Cd₂ZnS₃ [P6₃mc] was studied in DFT-LDA, where its enthalpy of formation equals -0.7 eV atom⁻¹. Within DFT (r2SCAN), Lu₂BiAsO₈ [C2] ((001) in-plane biaxial strain of +1.2%) (remark: doubtful: the cells may differ in a second way, such as a distortion that only some of them made, so their differences needn't come from the stated change) is found to have a mean atomic volume of 12 Å³/atom. Within N12, RbKZnO₂ [I4mm] is found to have an enthalpy of formation of -1.2 eV atom⁻¹. Within PET-OMAD-S (machine-learned potential), CdInPSe [R3m] (-4.5% uniaxial strain along [0001]) is found to have an energy difference ΔE with respect to the unstrained lattice of 14.18 meV/atom and a uniaxial normal stress (compression negative) of -3.666 GPa. Within SG4, BaGaSi [P6̄m2] is found to have an enthalpy of formation of -0.5 eV atom⁻¹. B19 TiPt [Pmma] ([100], [010] shear strain component = +1.12%) was studied in hybrid DFT (HSE06), where its lowest Γ-point phonon frequency excluding acoustic modes (imaginary reported as negative) equals 74.90 cm⁻¹. Within LDA (VWN), Ni₆Zn₂C [Fm3̄m] is found to have a density of states N(E) averaged over approximately EF ± 0.2 eV of 0.197 states/eV per atom. Within EV93, CaZnTeO₅ [C2/c] is found to have a direction-averaged optical dielectric constant of 3.571 and a long-wavelength refractive index n∞ averaged over polarisation directions of 1.890. Within DFT (PBEsol), MgZn₂S₂Se [Imm2] is found to have an enthalpy of formation of -0.9 eV atom⁻¹. Within DFT (PBEsol), Sr₂Ir₃Cu [R3̄m] is found to have a product of resistivity and electron mean free path in the ab plane of 9.961 10⁻¹⁶ Ω m², a ρ × λ parallel to the c axis of 35.32 10⁻¹⁶ Ω m², a ν_VRH of 0.351, a longitudinal sound speed in the polycrystalline material of 4.010 km/s, a transverse acoustic velocity vT in polycrystalline form of 1.923 km/s and a Debye temperature derived from elastic moduli of 244.3 K. Within DFT (r2SCAN), AlZn [I4₁/amd] is found to have a mass density of 4.996 g/cm³, a mean NN distance of 2.786 Å, a lattice parameter along the a axis of 3.941 Å, a c of 7.907 Å and a mean bond length between the Zn site and its 12 nearest neighbours of 2.790 Å. rhombohedral vanadium trioxide was studied in hybrid DFT (HSE06) (remark: doubtful: it relaxed to a cell whose proportions differ from the given one's by over 8%), where its calculated bandgap energy equals 1.1 eV. Experiment gives V2O3 (phase not stated) a band gap of 0.6 eV (approximate, insulating phase below about 150 K). V3Rh [Pm-3n] was studied in DFT (PBEsol), where its electrical resistivity at 300 K equals 29 μΩ cm. Within PET-MAD-S 1.6 (machine-learned potential), YLiAu₄ [R3m] is found to have a mean atomic volume of 18 Å³/atom. Within r2SCAN+rVV10, CrIrTe [Cmcm] (+3.6% shear strain between [010] and [001]) is found to have a density of states N(E) averaged over approximately EF ± 0.2 eV of 0.358 states/eV per atom. SiSe2 [Ibam] was studied in r2SCAN+D3(BJ) (remark: doubtful: it relaxed to a cell whose proportions differ from the given one's by over 8%; without LO-TO splitting), where its top zone-centre optical mode equals 508 cm⁻¹. Measurements on it find a highest zone-centre phonon of 515 cm⁻¹ (bulk chain structure of edge-sharing tetrahedra, Raman). CuNiO₂ [C2/m] ((001) in-plane biaxial strain of +0.5%) was studied in DFT (r2SCAN) (remark: doubtful; without LO-TO splitting), where its top zone-centre optical mode equals 545 cm⁻¹. Within DFT-LDA, Ca2CdI2Br4 [C2/m] is found to have a mean atomic volume of 32 Å³/atom. rhombohedral aluminium carbide (+2% [112̄0] uniaxial strain) was studied in RS-DDH, where its calculated Eg^dir equals 2.826 eV. Within vdW-DF-cx, SrAgIn [Imm2] is found to have a density of states N(E) averaged over approximately EF ± 0.4 eV of 0.552 states/eV per atom. Within DFT (r2SCAN), KCuCl2 [I-42d] (+1.5% biaxial strain in the (001) plane, other dimensions held) is found to have a calculated Eg^dir of 1.699 eV. Within TASK, ordered ZnSe₀.₅Te₀.₅ [R3̄m] is found to have a density of states N(E) averaged over approximately EF ± 0.2 eV of 0.202 states/eV per atom and a mean Fermi speed of 5.801 10⁵ m/s. Within WC, wurtzite MgTe [P63mc] (+1.5% biaxial strain in the (0001) plane, other dimensions held) is found to have an energy difference ΔE with respect to the unstrained lattice of 3.389 meV/atom and an average of the two in-plane principal stresses (tension taken as positive) of 1.174 GPa. Within DFT-LDA, LuFClI [R3m] is found to have a calculated bandgap energy of 2.7 eV. Lu2SSe2 [Immm] was studied in DFT-LDA, where its enthalpy of formation equals -1.9 eV atom⁻¹. Within DFT (PBEsol), Rb₃AuBr₂ [Immm] (remark: doubtful) is found to have an average electron effective mass of 0.63 m_0. La2Rh2AlSi [P4mm] (on the lattice of La2Co2AlSi) was studied in hybrid DFT (HSE06), where its density of states N(E) averaged over approximately EF ± 0.2 eV equals 0.367 states/eV per atom. CuCNS [P6₃mc] was studied in WC, where its mean atomic volume equals 17 Å³/atom. In the lab, CuCNS (Pbca) shows a volume of 16.53 Å³/atom (diffraction). Within PET-OMAD-S (machine-learned potential), ordered Sc₂Te₀.₅Se₂.₅ [C2] is found to have a modulus of rigidity (Hill average) of 28.29 GPa, a Hill-averaged Young's modulus of 74.08 GPa, a frequency of the highest optical mode at Γ in the computed cell of 288.6 cm⁻¹, a ΔE_mix vs. R3̄c Sc₂Se₃ and R3̄c Sc₂Te₃ of 11.83 meV/atom, a ν_VRH of 0.309 and a longitudinal sound speed in the polycrystalline material of 4.637 km/s. Within DFT-LDA, molybdenum diphosphide [Cmc2₁] ((100) in-plane biaxial strain of +1%) is found to have a density of states N(E) averaged over approximately EF ± 0.2 eV of 0.163 states/eV per atom, an energy difference ΔE with respect to the unstrained lattice of 3.653 meV/atom and an average of the two in-plane principal stresses (tension taken as positive) of 4.154 GPa. ordered PbS₀.₂₅Se₀.₅Te₀.₂₅ [R3m] (under 6 GPa pressure) was studied in DFT (PBEsol), where its lowest Γ-point phonon frequency excluding acoustic modes (imaginary reported as negative) equals 47.85 cm⁻¹. Within DFT (r2SCAN), Zr₄AuIn [P2/m] is found to have a lattice parameter along the a axis of 4.359 Å, a b-axis lattice constant of 4.365 Å, a c of 7.150 Å, a mass density of 8.674 g/cm³, a mean NN distance of 3.083 Å and a mean Au–neighbor distance (12 nearest neighbors) of 3.112 Å.